* Ca2Ga2O2Se3 (P-3m1): PBE0 mean atomic volume 22.1 Å^3/atom
* GaSn2As (I-42d): r²SCAN+rVV10 mean atomic volume 28.7 Å^3/atom
* GdZnIn (P6_3/mmc): DFT-r2SCAN mean atomic volume 22.9 Å^3/atom
* Pt2Ga (Pmma): DFT-r2SCAN mean atomic volume 14.9 Å^3/atom [experimental value: volume 14.74 Å³/atom (diffraction)]
* MnV2O4 (Fd-3m): DFT-r2SCAN mean atomic volume 10.8 Å^3/atom [experimental value: volume 11.04 Å³/atom (diffraction)]
* Mg31ZnO32 (Pm-3m): r²SCAN0 mean atomic volume 9.1 Å^3/atom
* Ba3TlN (C2/m): DFT-r2SCAN mean atomic volume 36.3 Å^3/atom
* Y3Si4 (Cmcm): DFT-r2SCAN mean atomic volume 20.6 Å^3/atom